Simulation summary

PbTiN2 (R-3m) by SevenNet-l3i5 (machine-learned potential) => energy of formation -0.44 eV/atom
antiferrodistortive europium titanate by PBEsol => net moment 1.36 μB/atom; vs experiment: saturation moment per atom = 1.346 μB (perovskite, slightly tetragonal at low temperature, powder, SQUID magnetometry)
columbite titanium dioxide by LDA => lowest optical phonon at the zone centre (negative if imaginary) 156.6 cm⁻¹
Pd2AuHg (Fm-3m) by PBE => density of states within about 0.2 eV of the Fermi level 0.289 states/eV per atom, mean Fermi velocity 8.143 10⁵ m/s
ordered TiSi0.5Ge0.5 (C2/m), +5.4% shear strain between [001] and [010] by PET-OMAD-S (machine-learned potential) => energy relative to the unstrained cell 8.650 meV/atom, shear stress 3.521 GPa
CoCu (P-6m2) by PBEsol => bulk modulus 192 GPa
Ag5Cu2In5 (P3m1) by rev-vdW-DF2 => energy of formation 0.11 eV/atom
Au2WS4 (P222) by rev-vdW-DF2 => density 7.135 g/cm³, mean distance to the nearest neighbour 2.344 Å
In2YAl3N6 (Cm) by SevenNet-0 (machine-learned potential) (remark: without LO-TO splitting) => top optical phonon 714 cm-1
VWGe2Si2 (P4/mmm), +2% biaxial strain in the (001) plane by r2SCAN => strain normal to the (001) plane -0.772 %
Zr10MnSnAs4 (I422) by PBE => largest spin moment on one atom 2.090 μB
zirconium dibromide (Fm-3m) by PET-MAD-S 1.6 (machine-learned potential) => volume 25.0 Å³/atom
GaSc3O6 (R3), -1% biaxial strain in the (0001) plane by r2SCAN => strain normal to the (0001) plane 0.928 %
CsSnI2Br (P4/mmm), +2.4% biaxial strain in the (001) plane, other dimensions held by PBE => computed band gap 0.63 eV; vs experiment: unstrained CsSnI2Br (phase not stated): optical gap = 1.37 eV (Tauc plot)
HfZrS3Se (P3m1), +3.6% biaxial strain in the (0001) plane by GW (G0W0 from PBE) => computed smallest direct gap 2.089 eV
β-NaFeO2-type zinc germanium nitride, +1.5% biaxial strain in the (001) plane by PBEsol => volume 11.6 Å³/atom; vs experiment: unstrained ZnGeN2 (Pna21): volume = 11.40 Å³/atom (diffraction)